DFT results

1. Rb2VF4 (space group I4/mmm): r²SCAN cell parameter a 4.158 Å, unit-cell edge length c 13.83 Å
2. wurtzite MgTe, Li$_{Mg}$ defect, dopant: Li, 12.5%: GGA-PBEsol cell parameter a 4.494 Å, unit-cell edge length c 7.540 Å, ⟨d$_{NN}$⟩ (dopant site, 4-fold coordination) 2.728 Å, volume change per atom -1.438 %
3. AuCsSe$_{3}$ (space group #15): HSE06 cell parameter a 6.683 Å, cell length b 14.00 Å, unit-cell edge length c 7.894 Å, ρ 5.385 g/cm^3, mean NN distance 2.637 Å, ∠(a, c) of the conventional cell 108.9 deg [experiment: a = 6.483, b = 13.789, c = 7.651 Å (single crystal, single-crystal X-ray diffraction, on the paper's own axes)]
4. Sn$_{2}$Pb$_{2}$MgS$_{5}$ (space group #160): HSE06 cell parameter a 4.064 Å, unit-cell edge length c 50.34 Å, ρ 5.788 g/cm^3, mean NN distance 2.848 Å, minimum distance between any two atoms 2.698 Å